Computed values

Crystal	Space group	System	expt.	Theory	Result
Mo2Te3Se	P3m1	-	-	r2SCAN+rVV10	formation energy -0.40 eV atom⁻¹
La2Al4O9	Pbam, #55	-	-	r²SCAN	compression modulus 136 GPa
Ca2Re2O7	Cmc2_1, #36	-	-	r²SCAN	average volume per atom 12.4 Å3/atom
CaSnTe2	R-3m, #166	-	-	r2SCAN+rVV10	D_calc 5.31 g/cm3; energy above the lowest-energy combination of other phases 52 meV atom⁻¹; cohesive energy Ec 3.72 eV atom⁻¹
Sc2CoGe6	Amm2, #38	-	-	r²SCAN	formation energy -0.37 eV atom⁻¹
Rb2NaGdH6	Fm-3m	-	-	r2SCAN+U ΔSCF, scaled to measurement	predicted lowest Ce³⁺ 4f → 5d excitation energy 2.12 eV
CaMg(CO3)2	P-4n2	-	CaMg(CO3)2 (R-3): volume 10.69 Å³/atom (diffraction)	r²SCAN	average volume per atom 12.1 Å3/atom
HfNi14Al	P4/mmm	-	-	r²SCAN	D_calc 9.53 g/cm3; energy above the lowest-energy combination of other phases 63 meV atom⁻¹; cohesive energy Ec 4.86 eV atom⁻¹; total DOS at the Fermi energy 1.02 per eV per atom
(10-2)-oriented ZrTa3N6 surface	P2_1/m, #11	-	-	r²SCAN	vacuum work function 3.65 eV
NbV5C3	C2/m	(010) surface	-	r²SCAN	vacuum work function 3.45 eV
KBa2HfTaO7	P4/nmm	-	-	HSE	calculated direct gap Eg^dir 3.73 eV
CdGeTeO6	P312	-	-	r²SCAN	G 60 GPa; Young's modulus 158 GPa
Nb2CoOsSn2	I-42d, #122	-	-	GGA-PBEsol	formation energy -0.16 eV atom⁻¹
B3 aluminum arsenide	-	-	-	r²SCAN	net magnetization 0.00 μB per atom
Li2ZnSnTe4	I-4	-	-	an optimally tuned hybrid (PBE-based, with a spin-orbit correction)	calculated Eg^dir − Eg (optimally tuned hybrid) 0.22 eV
AcAsS	Pnma, #62	-	-	r²SCAN	compression modulus 67 GPa
LiGeSeS	P-1, #2	-	-	HSE	net magnetization 0.00 μB per atom
Ta2O3(OH)4·5H2O	C2, #5	-	-	r2SCAN+rVV10	average volume per atom 8.6 Å3/atom
(0001)-oriented K6YZr4Se10 surface	R3m, #160	-	-	r2SCAN+rVV10	surface formation energy 0.30 J/m2
Al2SbO5F	Pnma, #62	-	-	r²SCAN	formation energy -2.67 eV atom⁻¹
LiZn6Mo16TcO56	P1, #1	-	-	HSE	calculated electronic band gap 1.97 eV
(001)-oriented SrPoO3 surface	P2_12_12_1, #19	-	-	r²SCAN	surface formation energy 0.53 J/m2
YbPd2Sn	Fm-3m, #225	-	-	r²SCAN	compression modulus 111 GPa
IrCuBe2	Fm-3m, #225	-	-	r²SCAN	average volume per atom 10.2 Å3/atom